Sc16O21 in No. 2 was studied in r2SCAN, where its atomic volume equals 12.0 A^3/atom.
Within r²SCAN+rVV10, alpha-magnesium dihydride is found to have an atomic volume of 10.0 A^3/atom. Experiment gives it a volume of 10.27 Å³/atom (diffraction).